orthorhombic ordered Mg₀.₂₅Zn₀.₇₅O in Cmmm, #65
functional: HSE06
calculated band gap: 3.12 eV
experiment: Mg0.25Zn0.75O (alloy, wurtzite, P63mc): band gap 3.8 eV (film, 300 K, optical absorption)

tetragonal V₄WCr in P4/mmm, #123
functional: r2SCAN
mean atomic volume: 13.3 Å³ per atom

monoclinic Rb₂Zn₂OSe₂ in C2/m, #12, +1% uniaxial strain parallel to [100]
functional: PET-OMat-S+D3(BJ) (machine-learned potential)
mean atomic volume: 23.9 Å³ per atom

Zr3SSe5 in P3m1, +2% biaxial strain in the (0001) plane
functional: HSE06+D3(BJ)
remark: without LO-TO splitting
highest-frequency Γ mode without LO–TO splitting: 318 1/cm

PbS2 in I4/mcm, +2.4% uniaxial strain along [100]
functional: PET-OMAD-S (machine-learned potential)
mean atomic volume: 23.1 Å³ per atom

Cu2ZnZrSe4 in I-42m, +3% shear strain between [001] and [100]
functional: v2-sregTM
calculated band gap: 0.91 eV

tetragonal AlBN₂ in P4̄m2, #115
functional: DD-r²SCANH
calculated band gap: 5.18 eV

monoclinic ordered HgGa₀.₅Al₀.₅ in C2/m, #12
functional: HSE06
electronic density of states near the Fermi level (within about 0.2 eV): 0.338 states/eV per atom
Voigt–Reuss–Hill shear modulus: 13.68 GPa
polycrystalline Young's modulus (Hill): 37.55 GPa
isotropic Poisson ratio (VRH): 0.372
polycrystalline longitudinal sound velocity: 2.602 km/s
isotropic aggregate V_S: 1.175 km/s

tetragonal MgGa₂SnN₄ in I4̄2m, #121
functional: r²SCAN+rVV10
directionally averaged hole effective mass (harmonic mean): 0.418 mₑ

trigonal In₃AlPSb₃ in P3m1, #156
functional: optB86b-vdW
electronic density of states near the Fermi level (within about 0.2 eV): 0.060 states/eV per atom

InAlPAs in Pmm2, -0.75% uniaxial strain along [001]
functional: M05
calculated band gap: 2.49 eV

CsSe in P-6m2
functional: HSE06
calculated band gap: 1.75 eV

trigonal Ta₂WSnSe₈ in P3m1, #156
functional: r²SCAN+rVV10
lattice parameter a: 3.482 Å
unit cell dimension c: 25.94 Å
theoretical density: 7.904 g cm⁻³
average distance from each atom to its closest neighbor: 2.612 Å

orthorhombic ZrClBr₂ in Ama2, #40
functional: OFR2
electronic density of states near the Fermi level (within about 0.4 eV): 0.671 states/eV per atom

CrAlF6 in R-3
functional: PBEsol+U+SOC
calculated band gap: 3.44 eV

tetragonal Ti₃Cu₄ in I4/mmm, #139
functional: MS-B86bl
magnetization M: 0.06 μB per atom

orthorhombic MgVO₃ in Cmcm, #63, -1% uniaxial strain parallel to [001]
functional: PBEsol
softest optical mode frequency at q = 0 (negative if unstable): 89.92 1/cm

trigonal Cs₂LiInF₆ in P3̄m1, #164
functional: PET-MAD-S 1.6 (machine-learned potential)
remark: without LO-TO splitting
highest-frequency Γ mode without LO–TO splitting: 516 1/cm

rhombohedral ZrTaC in R3m, #160
functional: r2SCAN
remark: without LO-TO splitting
highest-frequency Γ mode without LO–TO splitting: 629 1/cm

orthorhombic Ga₅As₃Se₃ in Pmm2, #25
functional: DD-r²SCANH
calculated band gap: 1.55 eV
experiment: Ga2.5As1.5Se1.5 (alloy, sphalerite, F-43m): band gap 1.6 eV (conductivity and Hall vs temperature)

cubic MoP₂ in Fd3̄m, #227
functional: TPSS
electronic density of states near the Fermi level (within about 0.2 eV): 0.687 states/eV per atom

orthorhombic Ga₆NP₅ in Pmm2, #25
functional: HSE06
calculated band gap: 1.03 eV

stannite-type Cu₂HgSnS₄, -2.4% uniaxial strain parallel to [100]
functional: LDA
elastic strain energy: 1.601 meV atom⁻¹
uniaxial stress (+ tensile, − compressive): -0.980 GPa

cubic RuPtCuAl in F4̄3m, #216
functional: r2SCAN
bulk resistivity at room temperature: 12.6 μΩ cm

Pt3Ag2 in P-3m1
functional: r2SCAN
remark: without LO-TO splitting
highest-frequency Γ mode without LO–TO splitting: 174 1/cm

rhombohedral RuCu₅ in R32, #155
functional: PBEsol
remark: without LO-TO splitting
highest-frequency Γ mode without LO–TO splitting: 267 1/cm

Bi2As3P3S12 in Pm
functional: r²SCAN+D3(BJ)
theoretical density: 4.169 g cm⁻³
average distance from each atom to its closest neighbor: 2.318 Å
lattice parameter a: 11.30 Å
b: 3.599 Å
unit cell dimension c: 11.41 Å
β (conventional cell): 105.8 deg

rhombohedral In₇N₃Sb₄ in R3, #146, external pressure of 6 GPa
functional: PET-OMAD-S (machine-learned potential)
softest optical mode frequency at q = 0 (negative if unstable): 26.37 1/cm

Hf2SnVO8 in Cmm2
functional: LDA+U
magnetization M: 0.08 μB per atom

RhCu2Al4 in Cmmm
functional: PBEsol
remark: without LO-TO splitting
highest-frequency Γ mode without LO–TO splitting: 377 1/cm

trigonal MgLaAg₂Cu₂ in P3̄m1, #164
functional: PBEsol
elastic tensor component C33: 105.2 GPa
elastic tensor component C44: 26.06 GPa
isotropic Poisson ratio (VRH): 0.345
polycrystalline longitudinal sound velocity: 3.969 km/s
isotropic aggregate V_S: 1.930 km/s
θ_D from the mean sound velocity: 241.1 K

monoclinic Mg₂Cd₂STe₃ in Cm, #8
functional: HSEsol
softest optical mode frequency at q = 0 (negative if unstable): 34.86 1/cm